First-principles data

ordered PaSn<sub>2.5</sub>Ge<sub>0.5</sub> (P4/mmm, tetragonal) / r2SCAN / E<sub>f</sub>: -0.28 eV atom⁻¹
CsBi (P2<sub>1</sub>2<sub>1</sub>2<sub>1</sub>, orthorhombic) / HSE06 / calculated smallest valence-to-conduction band separation at the same k-point: 0.78 eV
NO2F (Fmm2) / HSE06 / calculated VBM–CBM gap: 6.56 eV
TiNbC<sub>2</sub> (R-3m, rhombohedral) / r2SCAN / α²F-weighted log-average phonon energy from r2SCAN: 36.4 meV / λ<sub>L</sub> (clean limit, r2SCAN): 42 nm / ξ<sub>0</sub> (clean limit, r2SCAN): 120 nm / superconducting gap variation over the Fermi surface (r2SCAN): 37 % / λ⟨ω²⟩ (r2SCAN): 1313 meV² / pair-breaking current density in the absence of defects: 48 MA/cm²
Li<sub>4</sub>ZnGa<sub>2</sub> (R-3m, rhombohedral) / r2SCAN, Reuss's bound at 300 K / r2SCAN-calculated K<sub>Reuss</sub> at 300 K: 37.0 GPa
YB<sub>12</sub> (Fm-3m, cubic), (2 1 1)-oriented surface / r2SCAN / surface energy: 2.94 J m⁻²
Rb<sub>2</sub>ErGaF<sub>6</sub> (Fm-3m, cubic) / HSE06 (remark: 4f levels left out) / calculated VBM–CBM gap: 5.02 eV
pyrite FeS<sub>2</sub> / r2SCAN / lattice thermal conductivity along the most conductive direction at 300 K (BTE, r2SCAN): 42.59 W/(m·K)
BeGe4O9 (C2/m) / HSE06 / net magnetic moment μ: 0.00 μ_B/atom
Ra8Hg4Sn3Bi (Pmm2), (001) surface, another cut / r2SCAN / surface energy: 0.28 J m⁻²
YBiO3 (P4/nmm) / r2SCAN+rVV10 / mass density: 7.42 g/cm^3 / energy relative to competing phases: 53 meV atom⁻¹ / cohesive energy (E<sub>coh</sub>): 5.69 eV atom⁻¹
Ca3AuN (R-3c, #167) / r2SCAN / V/N: 22.2 A^3/atom; vs experiment: Ca3AuN (Pm-3m): volume 22.42 Å³/atom (diffraction)
Li2BeF4 (Cmcm), (010) surface / r2SCAN / valence band maximum below the vacuum level: 9.84 eV
Fe3Ni (P4/mmm) / r2SCAN / V/N: 11.6 A^3/atom
ScNbO<sub>4</sub> (I4<sub>1</sub>, tetragonal) / HSE06 / V/N: 11.9 A^3/atom
HfTaCo (P4/mbm, tetragonal), (2 1 1)-oriented surface, treated as non-magnetic / r2SCAN / workfunction: 4.19 eV